First-principles data

Zn6TeS4Se in Cm; Stillinger-Weber (force field) (remark: without LO-TO splitting); top optical phonon: 454 cm-1
Ti4N3 in Cmmm, #65; PET-OMAD-S (machine-learned potential); bulk modulus: 212 GPa
Ta4GeSi7 in P4mm, #99; r2SCAN meta-GGA; resistivity from phonons at 300 K (in the basal plane): 9.468 μΩ cm; resistivity from phonons at 300 K (along c): 13.02 μΩ cm; electron-phonon coupling constant λ: 0.306; electrons' mean free path at 300 K: 13.25 nm
γ′-Ni3Al in Pm-3m, -1% uniaxial strain along [001]; GGA-PBEsol; lowest optical phonon at the zone centre (negative if imaginary): 212.3 cm⁻¹
LiAlO2 in I-42d, #122; MS-B86bl; volume: 10.4 Å³/atom; vs experiment: LiAlO2 (P41212): volume 10.52 Å³/atom (diffraction)
Zn3PdCu4 in Im-3m, #229; HSE06 hybrid DFT; energy of formation: -0.19 eV/atom
HfFe2Sn in Fm-3m; HISS; volume: 14.4 Å³/atom
Hf2SnS6 in P-3m1, #164; r²SCAN+rVV10; lattice constant a: 3.640 Å; lattice constant c: 17.73 Å; density: 5.453 g/cm³; mean distance to the nearest neighbour: 2.551 Å
Zr6PtAl2 in P-62m, #189; HSE06 hybrid DFT (remark: without LO-TO splitting); top optical phonon: 311 cm-1
Sn2GePb5 in Cmm2, #35; r2SCAN meta-GGA; volume: 37.7 Å³/atom
LiAlSe2 in I-42d, #122, on the lattice of LiAlS2; MS-B86bl; calculated smallest direct gap: 3.074 eV; vs experiment: unstrained LiAlSe2 (Pna21): band gap 3.6 eV (powder, optical band gap)
TaW2B6 in R-3m, #166; r2SCAN meta-GGA (remark: without LO-TO splitting); top optical phonon: 899 cm-1
K2AgSbO4 in I-4, #82, on the lattice of K2NaSbO4; r2SCAN meta-GGA; lowest optical phonon at the zone centre (negative if imaginary): -29.14 cm⁻¹
TiMoRu3Ir3 in P4mm, on the lattice of TiMoRu3Ni3; r2SCAN meta-GGA; mean distance to the nearest neighbour: 2.608 Å; mean distance from the Ir site to its 12 nearest neighbours: 2.636 Å
β-TiBr3; optB86b-vdW; largest spin moment on one atom: 0.189 μB
Sc2CuAl in P4/mmm; HSE06 hybrid DFT; elastic constant C13: 65.64 GPa; elastic constant C33: 124.7 GPa; elastic constant C44: 75.16 GPa; Poisson's ratio (Hill average): 0.235; longitudinal speed of sound in a polycrystal: 6.227 km/s; transverse speed of sound in a polycrystal: 3.664 km/s